| compound | symmetry | case | functional | volume per atom [Å³ per atom] | lab value |
|---|---|---|---|---|---|
| TiPtNi2Si4 | Pm | - | PBEsol | 14 | - |
| NiPbO3 | R3c | - | PBE+U | 12 | - |
| Pt2Si | P63/mmc | under 3 GPa pressure | MACE-MPA-0 (machine-learned potential) | 15 | Pt2Si (I4/mmm) at ambient pressure: volume 15.49 Å³/atom (diffraction) |
| HfPtS4 | P2/m | +0.8% (001) biaxial strain | PBE+D3(BJ) | 20 | - |
| ZnSn5O6 | P4mm | - | PBE+D3(BJ) | 17 | - |
| Fe3Ni5 | Pmm2 | - | PET-OMat-S (machine-learned potential) | 11 | - |
| Ti2Nb2VN5 | R3m | +1% (0001) biaxial strain | MACE-MPA-0 (machine-learned potential) | 10 | - |
| CoNiAl2 | Fm-3m | - | optB88-vdW | 12 | - |
| AgLi2N | P4/mmm | - | PET-OMat-S (machine-learned potential) | 16 | - |
| chalcopyrite AgInSe2 | - | +2% (001) biaxial strain | PET-OMat-S (machine-learned potential) | 29 | unstrained AgInSe2 (I-42d): volume 27.27 Å³/atom (diffraction) |
| Mo2SSe3 | P3m1 | +3% biaxial strain in the (0001) plane | LDA | 20 | - |
| SrHfCu10 | P6/mmm | +1.5% (10-10) biaxial strain | SevenNet-l3i5 (machine-learned potential) | 15 | - |